| Compound | Symmetry | System | expt. | Theory | Remark | Result |
|---|---|---|---|---|---|---|
| BEr2Pd2Pt4 | P4/mmm, tetragonal | - | - | r2SCAN | - | cell volume per atom 16.1 A^3/atom |
| CaLaMgTaO6 | Pc | - | - | r²SCAN+rVV10 | - | ρ_calc 6.54 g/cm3; formation energy ΔE_cp relative to the most competing phases -25 meV atom⁻¹; atomization energy per atom 6.81 eV/atom |
| In17RhSe27 | P1, triclinic | - | - | HSE06 | - | calculated band gap 1.26 eV |
| Ca4InN | Cmcm, orthorhombic | - | - | r²SCAN+rVV10 | the magnetic order is undecided | max. atomic moment 0.12 μ_B; saturation magnetization 0.01 T; magnitude of the spin polarisation of the Fermi-level density of states 51 % |
| stannite CuGaSe4Zn2 | I-42m, tetragonal | (102) facet | - | r²SCAN+rVV10 | - | surface energy 0.59 J/m² |
| rhombohedral perovskite AlLaO3 | - | - | band gap = 5.6 eV (single crystal, optical measurement) | HSE06 | - | calculated band gap 5.31 eV |
| Al2AsP | P-4m2, tetragonal | - | - | HSE06 | - | net spin moment 0.00 μB/atom |
| Na3GdBr6 | P21/c | (010) surface | - | r²SCAN+rVV10 | - | surface energy 0.27 J/m² |
| AsCr4O32P8Sn3 | Cm, monoclinic | - | - | r²SCAN+U | the magnetic order is undecided | max. atomic moment 3.02 μ_B; saturation magnetization 0.30 T; magnitude of the spin polarisation of the Fermi-level density of states 100 %; energy by which FM order is favored over the best competing order 0.0 meV per magnetic atom |
| Ga2STe | P3m1, trigonal | - | - | an optimally tuned hybrid (PBE-based, with a spin-orbit correction) | - | min. direct gap minus E_g (optimally tuned hybrid DFT) 1.10 eV |
| L10 FeNi | P4/mmm, tetragonal | (101) facet | - | BEEF-vdW, on RPBE's structures | - | BEEF-vdW adsorption energy of COOH -0.64 eV; ΔE(*COOH) − ΔE(*HCOO) from DFT with BEEF-vdW 0.94 eV; BEEF-vdW adsorption energy of HCOO -1.57 eV |
| Bi2STe2 | Pnma, orthorhombic | - | - | the study of doping limits (r²SCAN+rVV10, against HSE06's band edges) | - | CBM energy minus n-type Fermi-level pinning energy -0.20 eV; p-type pinning level E_pin − E_VBM 0.18 eV; larger of the doping-limit offsets E_C − E_lim(n) and E_lim(p) − E_V 0.18 eV |
| O24Pb8ReTi7 | Pm-3m, cubic | - | - | HSE06 | - | cell volume per atom 12.2 A^3/atom |
| brownmillerite-type AlCa2MnO5 | - | - | - | r2SCAN | the magnetic order is undecided | net spin moment 0.44 μB/atom |
| NiO15V9 | P-1, triclinic | (211) facet | - | r²SCAN+rVV10 | - | work function 3.93 eV |
| NbSe4Tl3 | I-43m, cubic | - | - | r²SCAN+rVV10 | - | ρ_calc 6.99 g/cm3; formation energy ΔE_cp relative to the most competing phases -43 meV atom⁻¹; atomization energy per atom 3.76 eV/atom |
| Au2GeO3 | P212121, orthorhombic | - | - | HSE06 | - | calculated band gap 1.66 eV |
| Eu3Au | Pnma | - | - | r2SCAN | - | B_0 25 GPa |
| Mo2CoB2 | Immm | (112) surface | - | r2SCAN | - | r2SCAN energy change on adsorption of H2O without dissociation -0.83 eV |
| AcFeN2 | P4/nmm | - | - | mBJ | - | calculated E_g^dir − E_g (mBJ) 0.00 eV |
| BiHRh3 | Pm-3m, cubic | - | - | r2SCAN | - | cell volume per atom 13.2 A^3/atom |
| AsS2 | C2 | - | - | r²SCAN+rVV10 | - | B_0 21 GPa |
| CrMg2S8Sc3 | R-3m, rhombohedral | - | - | HSE06 | - | calculated band gap 2.60 eV |
| Ga2SSe | P-3m1, trigonal | (0001) facet | - | band alignment in G0W0 (on r²SCAN's bands) | - | G₀W₀ ionization energy (IE) of the lowest-energy facet 6.52 eV; electron affinity χ at the G_0W_0 level 3.91 eV |